Calculated properties

## LiTiCoSn (space group F-43m)
DFT (r2SCAN) results
splitting of the top two valence bands: 0.00 eV

## Sr<sub>6</sub>RhRu<sub>2</sub>O<sub>12</sub> (space group C2/m)
DFT (r2SCAN) results
shortest Ru–O distance: 1.92 Å
shortest Rh–O distance: 1.98 Å
shortest Sr–O distance: 2.41 Å

## LiPuF6 (space group R-3)
r²SCAN+U results
Pu 6d PDOS per atom integrated over occupied states: 1.2
mean energy of the filled plutonium 6d states measured from the valence band edge: -3.03 eV
Pu 5f PDOS per atom integrated over occupied states: 4.4
mean energy of the filled plutonium 5f states measured from the valence band edge: -1.51 eV
F 2p PDOS per atom integrated over occupied states: 5.4
mean energy of the filled fluorine 2p states measured from the valence band edge: -2.16 eV

## CsNb<sub>4</sub>Br<sub>11</sub> (space group Pmma)
r²SCAN+rVV10 results
atomic volume: 27.1 Å3/atom
experiment: volume 27.29 Å³/atom (diffraction)

## Ba3CaPd8 (space group R3m)
DFT (r2SCAN) results
atomic volume: 20.8 Å3/atom

## C<sub>24</sub>H<sub>12</sub>Cl<sub>4</sub>O<sub>8</sub>S<sub>8</sub> (space group C2/m)
r²SCAN+rVV10 results
shortest H–O distance: 1.00 Å
shortest C–H distance: 1.08 Å
shortest C–O distance: 1.25 Å
shortest C–C bond length: 1.35 Å
shortest C–S distance: 1.71 Å
shortest C–Cl distance: 1.73 Å

## Y6C3SeS2 (space group C2/m)
DFT (r2SCAN) results
B/G: 1.39
longitudinal wave velocity: 6.45 km/s
transverse speed of sound: 3.91 km/s
mean sound velocity v<sub>m</sub>: 4.32 km/s
Debye temperature (Θ<sub>D</sub>): 479 K
minimum phonon thermal conductivity: 1.1 W/m·K

## Zr<sub>2</sub>MnNi<sub>3</sub> (space group P6<sub>3</sub>/mmc)
DFT (r2SCAN) results
average volume of zirconium atoms by Bader partitioning: 14.3 Å^3
average volume of manganese atoms by Bader partitioning: 13.2 Å^3
average volume of nickel atoms by Bader partitioning: 14.9 Å^3

## cubic ZrKCs2Cl6 (space group #225)
r²SCAN+rVV10 results
net spin moment: 0.10 μB per atom

## SmPtSi (space group I4<sub>1</sub>md)
DFT (r2SCAN) results
absorption cross section per unit volume of a small sphere in water from 400 to 700 nm: 26 μm²/μm³
absorption cross section per unit volume of a small sphere in water from 700 to 1350 nm: 6.5 μm²/μm³

## Rh<sub>5</sub>Pt<sub>4</sub> (space group I4/mmm)
DFT (r2SCAN) results
g(E<sub>F</sub>): 1.64 per eV per atom

## ScZr2Sn2 (space group P4/mbm)
DFT (r2SCAN) results
magnitude of m<sub>s</sub>(Zr) with SOC: 0.22 μB

## Nb14WFe (space group P4/mmm)
DFT (r2SCAN) results
average volume of niobium atoms by Bader partitioning: 17.3 Å^3
average volume of tungsten atoms by Bader partitioning: 21.0 Å^3
average volume of iron atoms by Bader partitioning: 16.4 Å^3

## La<sub>4</sub>Rh<sub>7</sub>Bi<sub>6</sub> (space group Im-3m)
DFT (r2SCAN) results
La 5d PDOS per atom integrated over occupied states: 2.2
centre of gravity of the occupied La 5d states with respect to the Fermi energy: -2.82 eV
La 4f PDOS per atom integrated over occupied states: 0.2
centre of gravity of the occupied La 4f states with respect to the Fermi energy: -2.13 eV
Rh 4d PDOS per atom integrated over occupied states: 8.4
centre of gravity of the occupied Rh 4d states with respect to the Fermi energy: -2.33 eV

## Rb<sub>2</sub>HgTe (space group Fm-3m)
r²SCAN+rVV10 results
shortest Rb–Hg distance: 3.68 Å
shortest Rb–Te distance: 3.68 Å

## La3Hg2 (space group I4/mmm)
DFT (r2SCAN) results
unscreened plasma frequency: 3.38 eV
rms Fermi velocity ⟨v_F²⟩^(1/2): 3.92 ×10⁵ m/s
figure of merit ρ<sub>0λ</sub>: 18.2 ×10⁻¹⁶ Ω m²
smallest principal plasma frequency: 2.23 eV
largest principal value of ω<sub>p</sub>: 3.83 eV
ρ<sub>0λ</sub> along the best axis: 14.6 ×10⁻¹⁶ Ω m²

## CuGe<sub>3</sub>As<sub>4</sub> (space group Pmn2<sub>1</sub>)
DFT (r2SCAN) results
shortest Cu–As distance: 2.36 Å
shortest Ge–As distance: 2.46 Å

## Sr<sub>3</sub>Cu<sub>2</sub>Ga<sub>7</sub> (space group R-3m)
DFT (r2SCAN) results
g(E<sub>F</sub>): 0.37 per eV per atom

## Y<sub>4</sub>Bi<sub>2</sub>AsSe (space group P2/m)
r²SCAN+rVV10 results
elastic stiffness constant C<sub>44</sub>: 61.8 GPa
elastic stiffness constant C<sub>55</sub>: 61.0 GPa
elastic stiffness constant C<sub>66</sub>: 45.3 GPa
elastic stiffness constant C<sub>15</sub>: -19.0 GPa
elastic stiffness constant C<sub>25</sub>: 19.2 GPa
elastic stiffness constant C<sub>35</sub>: 0.0 GPa

## LiGeBr3 (space group R3c)
r²SCAN+rVV10 results
average volume of lithium atoms by Bader partitioning: 3.9 Å^3
average volume of germanium atoms by Bader partitioning: 19.9 Å^3
average volume of bromine atoms by Bader partitioning: 37.5 Å^3

## tetragonal AgNi2CoN (space group #123)
DFT (r2SCAN) results
interband contribution to ε<sub>2</sub> at 3 eV: 13
interband contribution to ε<sub>2</sub> at 5 eV: 9.1

## RuAl<sub>2</sub> (space group I4/mmm)
DFT (r2SCAN) results
absorption cross section per unit volume of a small sphere in water from 400 to 700 nm: 4.2 μm²/μm³
absorption cross section per unit volume of a small sphere in water from 700 to 1350 nm: 1.4 μm²/μm³

## Rb2MnI4 (space group P21/m)
r²SCAN+U+rVV10 results
electron effective mass: 22.00 m₀

## Ag6Zn7 (space group R-3m)
DFT (r2SCAN) results
interband contribution to ε<sub>2</sub> at 3 eV: 12
interband contribution to ε<sub>2</sub> at 5 eV: 3.2

## MnRuIrSi (space group F-43m)
DFT (r2SCAN) results
d ln μ/d ln V of the magnetic moment μ: 0.43
bulk modulus (K): 260 GPa

## Zr<sub>2</sub>FeGa<sub>3</sub> (space group Cm)
DFT (r2SCAN) results
largest spin magnetic moment in an atom-centered sphere: 2.53 μB

## SrMnOSe (space group P2<sub>1</sub>/m)
r²SCAN shifted to the HSE06 gap results
refractive index extrapolated to infinite wavelength: 2.12
high-frequency dielectric constant ε<sub>∞</sub>: 4.51
index of refraction n for 589 nm light: 2.23
double refraction at long wavelengths: 0.112
Δn(589 nm): 0.145
Abbe's number: 13

## Ce<sub>3</sub>BeCrS<sub>7</sub> (space group P6<sub>3</sub>)
r²SCAN shifted to the HSE06 gap results
calculated E<sub>onset</sub> − E<sub>g</sub>: 0.03 eV
optical absorption edge at 10 μm⁻¹ (direct transitions only): 2.17 eV
direct-transition absorption coefficient α(589 nm): 0.00 per μm
ideal solar cell efficiency for a 0.5 μm thick absorber with direct absorption only: 17.9 %

## Ti<sub>6</sub>PdAs<sub>2</sub> (space group P-62m)
DFT (r2SCAN) results
remark: metallic, and in good metals electrons carry most of the heat
electronic part of the thermal conductivity at 300 K derived from the electrical resistivity via the W–F law: 12 W/m·K
B/G: 1.97
longitudinal wave velocity: 6.30 km/s
transverse speed of sound: 3.47 km/s
mean sound velocity v<sub>m</sub>: 3.86 km/s
Debye temperature (Θ<sub>D</sub>): 455 K
minimum phonon thermal conductivity: 1.1 W/m·K

## Nd<sub>2</sub>(HPO<sub>3</sub>)<sub>3</sub>·H<sub>2</sub>O (space group P2<sub>1</sub>/c)
DFT (r2SCAN) results
electron effective mass: 8.50 m₀

## SrPd<sub>5</sub>Sb<sub>2</sub> (space group Immm)
DFT (r2SCAN) results
g(E<sub>F</sub>): 0.53 per eV per atom

## Ca<sub>2</sub>Mg<sub>3</sub>Cd (space group P6<sub>3</sub>/mmc)
DFT (r2SCAN) results
interband contribution to ε<sub>2</sub> at 0.5 eV: 67
interband contribution to ε<sub>2</sub> at 0.75 eV: 62
interband contribution to ε<sub>2</sub> at 1 eV: 47
interband contribution to ε<sub>2</sub> at 1.25 eV: 30
interband contribution to ε<sub>2</sub> at 1.5 eV: 23
interband contribution to ε<sub>2</sub> at 2 eV: 8.3